With PET-OMAD-S+D3(BJ) (machine-learned potential), we obtain for Cd2Mg6S5Se3 in P3m1, #156 (+3% biaxial strain in the (0001) plane, other dimensions held) an energy relative to the unstrained cell of 16.29 meV/atom and a mean in-plane stress, positive in tension of 3.467 GPa. With GGA-PBEsol, we obtain for vacancy-ordered double perovskite Cs2PtCl6 in Fm-3m a lattice constant a of 10.21 Å, a density of 4.208 g/cm³ and a mean distance to the nearest neighbour of 2.611 Å. Experimentally, Cs2PtCl6 (Fm-3m) has a = 10.19 Å (powder) and a density of 4.197 g/cm³. Calculations on Gd2SnGe6 (gadolinium tin germanide) in C2/m, #12 with PBE+U yield a net magnetic moment of 0.00 μB/atom. Calculations on β-Zn2V2O7 in C2/m (+3% biaxial strain in the (010) plane, other dimensions held) with GGA-PBEsol (remark: doubtful) yield a hole mass (harmonic mean over directions) of 1.410 m_e.